First-principles data

Task: estimate the GGA-PBEsol result for Ag$_2$Cd (Immm).
Answer: density of states within about 0.2 eV of the Fermi energy 0.297 states/eV per atom and Fermi-surface average of v$_F$ 13.13 10⁵ m/s

Task: estimate the SevenNet-l3i5 (machine-learned potential) result for ordered Ge$_{0.5}$Si$_{0.5}$O$_2$ (Pc).
Answer: cell volume per atom 16 A^3/atom

Task: estimate the GGA-PBE result for the (110) surface of ZrTiGe2Si2 (F222) (4.4 Å film).
Answer: average nearest-neighbor distance 2.554 angstrom, separation of the film's two opposite outermost atomic planes 3.315 angstrom and shortest nearest-neighbor distance 2.492 angstrom

Task: estimate the r²SCAN result for matlockite-type SrFCl.
Answer: computed width of the largest electronic gap close to E$_F$ 6.509 eV and computed HOMO-LUMO gap 6.509 eV

Task: estimate the GGA-PBE result for L21 Ni$_2$MnIn (110) (8.4-Å-thick slab).
Answer: work function Φ 4.5 eV

Q: What does PET-OMat-S (machine-learned potential) give for the (11-20) surface of SrLaGe4 (P6/mmm) (8.7 Å film)?
A: The specific surface energy is 0.5 J m⁻².

Q: What does LDA give for an ultrathin sheet of VNbS$_4$ (Pm) (2 ML) (remark: doubtful)?
A: The work function Φ is 6.3 eV.

Q: What does GGA-PBEsol give for sodium cobalt oxide (010) (Pmmn) (4.3-Å-thick slab)?
A: The average nearest-neighbor distance is 2.002 angstrom, the separation of the film's two opposite outermost atomic planes is 2.528 angstrom and the shortest nearest-neighbor distance is 1.866 angstrom.

Q: What does GGA-PBEsol give for the (010) surface of Al2O3 (Pbcn) (9.6 Å film)?
A: The computed E$_g$^dir is 2.569 eV.
Measurements on bulk Al2O3 (α (sapphire), R-3c) find a band gap of 8.8 eV.

Q: What does GGA-PBEsol give for ordered Sn$_{0.5}$Ge$_{0.5}$O$_2$ (010) (P2$_1$/c) (9.4-Å-thick slab)?
A: The IP is 7.8 eV.

Task: estimate the PBE+D3(BJ) result for orthorhombic tridymite (silica) (C222$_1$).
Answer: computed E$_g$^dir 5.461 eV
Experiment gives SiO2 (P42/mnm) an optical gap of 8.75 eV (single crystal, 290 K, optical absorption threshold).

Q: What does GGA-PBEsol give for Pt$_3$Ni$_3$Sb$_2$ (P-4m2)?
A: The length of lattice vector a is 3.851 angstrom and the c is 7.851 angstrom.

Task: estimate the GGA-PBE result for a neutral vacancy on the Si sublattice (VSi) (site 1 of 2) in TaSiC$_2$ (P3m1) (32 atoms per supercell).
Answer: density of states within about 0.4 eV of the Fermi energy 0.364 states/eV per atom

Q: What does revPBE give for a (010) thin film of BaScGeSi (~8 Å thick, indexed on the ordered crystal's axes)?
A: The density of states within about 0.2 eV of the Fermi energy is 0.902 states/eV per atom.

Task: estimate the r²SCAN result for ordered Sn$_{0.5}$Si$_{0.5}$O$_2$ (100) (I-4) (5.3-Å-thick slab).
Answer: conduction band minimum below the vacuum level 4.8 eV

Task: estimate the GGA-PBE result for orthorhombic palladium monosilicide (remark: doubtful: it includes the strain energy of another functional's geometry).
Answer: ΔH$_f$ -0.5 eV per atom
In the lab, it shows a formation enthalpy of -57.7 kJ/mol, or -0.299 eV/atom (298 K).